Computed values

## cubic SrF2 (space group Fm-3m)
RPBE results
volume: 17.8 A^3/atom
lab value: volume 15.54 Å³/atom (diffraction)

## LiNbO2 (space group P63/mmc)
PET-MAD-S 1.6 (machine-learned potential) results
volume: 9.6 A^3/atom
lab value: volume 9.66 Å³/atom (diffraction)

## WRuGe2 (space group Fm-3m)
PET-MAD-S 1.6 (machine-learned potential) results
volume: 14.3 A^3/atom

## InB2N3 (space group P3m1)
LDA results
volume: 8.5 A^3/atom

## cubic lutetium dihydride, at 4 GPa
GGA-PBEsol results
volume: 9.8 A^3/atom
lab value: LuH2 (Fm-3m) at ambient pressure: volume 10.62 Å³/atom (diffraction)

## cubic zinc telluride, -1.5% biaxial strain in the (110) plane
rSCAN results
volume: 27.7 A^3/atom
lab value: unstrained ZnTe (F-43m): volume 28.22 Å³/atom (diffraction)

## rock-salt zirconium nitride (space group Fm-3m, No. 225)
r²SCAN results
volume: 12.1 A^3/atom
lab value: volume 11.99 Å³/atom (diffraction)

## antifluorite sodium selenide, +3% biaxial strain in the (001) plane
GGA-PBEsol results
volume: 27.1 A^3/atom
lab value: unstrained Na2Se (Fm-3m): volume 26.31 Å³/atom (diffraction)